formula	space group	theory	remark	result	observed
NaO₁₀Te₄Y	P4₂/nbc	revPBE+D3	-	lattice parameter a 8.946 Å; lattice parameter c 13.532 Å	a = 8.934, c = 13.485 Å (298 K, diffraction)
Bi₄Pb₇Se₁₃	C2/m	r2SCAN+D4	-	lattice parameter a 14.127 Å; unit cell dimension b 4.241 Å; lattice parameter c 23.758 Å; lattice parameter β 96.81 degrees	a = 13.991, b = 4.262, c = 23.432 Å (300 K, on the paper's own axes)
rhombohedral cesium germanium chloride	-	LAK	-	lattice parameter a 7.711 Å; lattice parameter c 9.522 Å	-
marcasite-type chromium diantimonide	-	DFT (PBEsol)	-	lattice parameter a 5.960 Å; unit cell dimension b 6.792 Å; lattice parameter c 3.244 Å	a = 6.025, b = 6.871 Å (marcasite, X-ray diffraction, on the paper's own axes)
CeCoIn₅	P4/mmm	DFT (PBEsol)	-	lattice parameter a 4.557 Å; lattice parameter c 7.422 Å	a = 4.613, c = 7.551 Å (tetragonal)
Na3As-type sodium antimonide	-	r2SCAN0	-	lattice parameter a 5.309 Å; lattice parameter c 9.447 Å	a = 5.36, c = 9.5 Å (α, hexagonal)
211 MAX phase AlCNb₂	-	revPBE+D3	-	lattice parameter a 3.064 Å; lattice parameter c 13.754 Å	a = 3.1, c = 13.8 Å (MAX phase)
CdCl2-type cobalt chloride	-	vdW-DF3-opt2	-	lattice parameter a 3.476 Å; lattice parameter c 17.020 Å	a = 3.54 Å (CdCl2 type)
LaRu4P12	Im-3	HSE06+D3	-	lattice parameter a 7.940 Å	a = 8.056 Å (filled skutterudite)
distorted rutile molybdenum dioxide	-	DFT (PBEsol)	-	lattice parameter a 5.528 Å; unit cell dimension b 4.856 Å; lattice parameter c 5.615 Å; lattice parameter β 120.33 degrees	a = 5.611, b = 4.856, c = 5.628 Å (monoclinic, on the paper's own axes)
rutile cobalt(II) fluoride	-	rev-vdW-DF2	-	lattice parameter a 4.680 Å; lattice parameter c 3.202 Å	a = 4.695, c = 3.182 Å (rutile, 300 K)
Mn₂SiO₄ (manganese orthosilicate)	Pnma	vdW-DF-cx	-	lattice parameter a 10.473 Å; unit cell dimension b 6.240 Å; lattice parameter c 4.897 Å	a = 10.6, b = 6.258, c = 4.903 Å (diffraction, on the paper's own axes)
B2 YAu	Pm-3m	DFT (r2SCAN)	-	lattice parameter a 3.585 Å	a = 3.559 Å (diffraction)
NaCl-type dysprosium arsenide	-	r2SCAN+D3	-	lattice parameter a 5.770 Å	a = 5.794 Å (NaCl type)
WOCl₄ (tungsten oxytetrachloride)	I4	optB88-vdW	-	lattice parameter a 8.462 Å; lattice parameter c 3.905 Å	a = 8.48, c = 3.995 Å (crystal structure determination)
CdI2-type MgI2	P-3m1	revTPSS	it relaxed far from the starting structure	lattice parameter a 4.179 Å; lattice parameter c 8.695 Å	a = 4.14, c = 6.9 Å (CdI2 type)
Br₂CuO₂Sr₂	I4/mmm	DFT (r2SCAN)	-	lattice parameter a 3.974 Å; lattice parameter c 18.017 Å	a = 3.991, c = 17.136 Å (single crystal, single-crystal X-ray diffraction)
A15 SnV₃	-	vdW-DF-cx	-	lattice parameter a 4.905 Å	a = 4.96 Å (beta-W type, polycrystal, X-ray diffraction)
orthorhombic perovskite lanthanum gallate	-	DFT (PBE)	-	lattice parameter a 5.590 Å; unit cell dimension b 7.884 Å; lattice parameter c 5.561 Å	a = 3.875 Å (perovskite, on the paper's own axes)
B2 PtSc	-	MS2	-	lattice parameter a 3.273 Å	a = 3.27 Å (CsCl type)
ErFeO3	Pnma	r2SCAN+U	-	lattice parameter a 5.573 Å; unit cell dimension b 7.587 Å; lattice parameter c 5.229 Å	a = 5.252, b = 5.576, c = 7.579 Å (orthorhombic distorted perovskite, Pbnm setting, diffraction, on the paper's own axes)
V	Im-3m	vdW-DF-cx	-	lattice parameter a 2.962 Å	a = 3.04 Å (bcc, 298 K)
SnF4	I4/mmm	DFT (LDA)	-	lattice parameter a 4.042 Å; lattice parameter c 7.567 Å	a = 4.048, c = 7.93 Å (SnF4 type)
AlCe₃	P6₃/mmc	B3LYP	-	lattice parameter a 7.289 Å; lattice parameter c 5.492 Å	a = 7.04, c = 5.451 Å (α, hexagonal)